Computed values

crystal	symmetry	case	functional	remark	result	experiment
SrY2O4	Pnma	Zr on Y's site, site 4c at 0.08 0.25 0.89	r²SCAN with HSE06 band edges	further charges may be stable	charge-state transition level (0/+1) referenced to the VBM 4.78 eV; donor ionization energy (0/+1) 0.53 eV	-
ZrSiSe (zirconium silicon selenide)	P4/nmm, #129	dilute N_Se center	r2SCAN	-	ΔH_sol at saturation 2.33 eV; volume change -11.9 Å³ per solute atom	-
zinc-blende boron nitride	-	diffusion of interstitial Co, 1+ charge state, unpaired electrons: 2	HSE06	this method missed its lab check	three-dimensional diffusion barrier 1.49 eV	-
Zr2Ga3	Fdd2, #43	(0 1 0)-oriented surface, half a plane of Ga termination above Zr	r2SCAN	-	isotropic surface stress f (tensile positive) 1.8 N/m	-
SnV3O9	Cc, #9	-	r²SCAN+U	-	net magnetic moment μ 0.08 μ_B/atom	-
cubic Laves phase HfCo2	-	(1 0 0)-oriented surface, half a plane of Hf termination above 2 Co	r2SCAN	-	on-site magnetic moment μ of the outermost Co atoms 1.54 μB	-
baddeleyite-type hafnium(IV) oxide	-	(N_O–Sn_Hf) defect complex	PBE0	some electrons of N_O–Sn_Hf(-3) may be the host's own	binding energy ((N_O–Sn_Hf) (q = -3) formed from N_O (q = -1) + Sn_Hf (q = -2), isolated defects minus complex) -0.69 eV	-
BaBAsS4	Pnma	(100) surface, ending in S over BAs, 2 S and S, from the bulk band edges	r²SCAN+rVV10	-	IP 6.75 eV	-
SrMg3TiN4	I41/a	N vacancy, site 16f at 0.08 0.08 0.69	r²SCAN with HSE06 band edges	-	unpaired electron count at charge +3 0.00; unpaired electron count at charge +2 1; unpaired electron count at charge +1 0.00; unpaired electron count at charge 0 1; unpaired electron count at charge -1 0.00	-
Heusler Co2MnSn	-	(1 1 1)-oriented surface, half a plane of Co termination above Sn and, on the other side, half a plane of Co termination above Mn	r2SCAN	-	mean surface energy γ 1.97 J/m2; average of the principal surface stresses (mean of both faces, tension positive) 0.7 N/m	-
Ir2S3 (diiridium trisulfide)	Pbcn, #60	Br_S center, 8d (0.15, 0.11, 0.39), at the defect's most favourable chemical potentials	r²SCAN with HSE06 band edges	further charges may be stable	defect formation energy at mid-gap 2.37 eV	-
SrAu2Si2	I4/mmm, #139	dilute Ga impurity	r2SCAN	it replaces Si; with a chemical potential of 0.0 eV for the replaced atom	ΔH_sol (elemental solute reference) -0.19 eV	-
C13H14Cl2N2Pb	P21/m, #11	(0 0 1)-oriented surface, Cl termination above 2 H, from the bulk band edges	HSE06	-	electron affinity χ 2.21 eV	-
MgGa2SnAs4	I-42m	As vacancy	DD-RSH-CAM	further charges may be stable	charge-state transition level (-1/+1) referenced to the VBM 1.06 eV; charge-state transition level (-1/+1) under the CBM 0.25 eV	-
Ba2DyCu3O7	Pmmm	(100) surface, ending in Ba2DyO2 over Cu3O5	r2SCAN	-	work function Φ 1.46 eV	-
cubic BaZrO3	Pm-3m	-	r2SCAN	-	V/N 14.9 A^3/atom	volume = 14.73 Å³/atom (diffraction)